Calculated properties

compound & symmetry & case & functional & mean atomic volume [Å³ per atom] & measured \\
\hline
IrCoRhAl4 & Amm2 & under biaxial strain of +1% in the (001) plane & HSE06 & 14.2 & - \\
KSeO4 & P-1 & +2.25% uniaxial strain along [100] & HSE06 & 18.4 & - \\
Mg4CoSTe4 & I-4 & - & PBEsol & 29.3 & - \\
Ca2Ni6SnC & R-3m & under biaxial strain of +1.2% in the (0001) plane & PBEsol & 14.9 & - \\
MnCo3Al2 & P-3m1 & - & SevenNet-l3i5 (machine-learned potential) & 11.6 & - \\
In2Ga2NSb3 & P3m1 & - & r2SCAN & 27.5 & - \\
C7H9N & C2/c & - & PET-MAD-S 1.6+D3(BJ) (machine-learned potential) & 8.8 & volume 9.41 Å³/atom (150 K, diffraction) \\
PtCuGaIn & F-43m & - & rSCAN & 15.8 & - \\
C12H4Cl4S4 & P21/c & - & PET-OMat-S+D3(BJ) (machine-learned potential) & 14.5 & volume 14.94 Å³/atom (123 K, diffraction) \\
TiNbMo5 & Fmm2 & - & PBEsol & 15.6 & - \\
In2Li2SrP2 & R-3m & - & PBEsol & 21.1 & - \\
SnZnSSe & R3m & - & PBEsol & 27.0 & - \\
ordered W0.6Mo0.4 & Fmmm & ε_[001] = +1.5%, uniaxial & SevenNet-l3i5 (machine-learned potential) & 16.2 & - \\
Pb4Cd2Se3Te3 & Cm & under an applied pressure of 1.5 GPa & PBEsol & 27.9 & - \\
ordered RuAs1.5P0.5 & Pm & - & PBEsol & 16.0 & - \\
InGa3PNSb2 & Pmm2 & - & PET-OMAD-S (machine-learned potential) & 22.3 & - \\